Computed values

Crystal	Space group	Functional	Volume per atom [Å3/atom]	experimental value
pyrochroite manganese hydroxide	P3̄m1, No. 164	r²SCAN+U+rVV10	8.8	volume 8.20 Å³/atom (300 K, diffraction)
Al(CH4ON2)(CH4PO3N2)(CH5PO3N2)2(OH)2	P1	HSE06+D3	9.7	-
Y₂AuSe	Cmcm, No. 63	r2SCAN	24.2	-
TiTa₆W₅	Immm, No. 71	r2SCAN	16.9	-
3R-niobium disulphide	-	r²SCAN+D4	19.9	-
Er₂CuGa	P4/mmm, No. 123	r2SCAN	20.8	-
Na₂Au₅Sn₃	P4̄m2, No. 115	r2SCAN	23.1	-
alpha-zirconium	-	PBEsol	22.5	volume 23.28 Å³/atom (diffraction)